Calculated properties

Within M06-SX, CuAl3P2Se2 in P-4m2 (-1% biaxial strain in the (001) plane) is found to have a theoretical band gap of 2.1 eV.
Within mBEEF, WAlO4 in Cmmm, No. 65 (+3.6% (010) biaxial strain, out-of-plane dimension fixed) is found to have a theoretical band gap of 0.0 eV.
SrCaPtAl in R3m, No. 160 was studied in DFT (r2SCAN), where its theoretical band gap equals 0.0 eV.
Within DFT-LDA, Bi12SnO20 in I23, No. 197 (uniaxially strained by -2.4% along [111]) is found to have a theoretical band gap of 2.2 eV. In experiments on unstrained Bi12SnO20 (I23), the band gap is 2.86 eV (powder, 295 K, diffuse reflectance).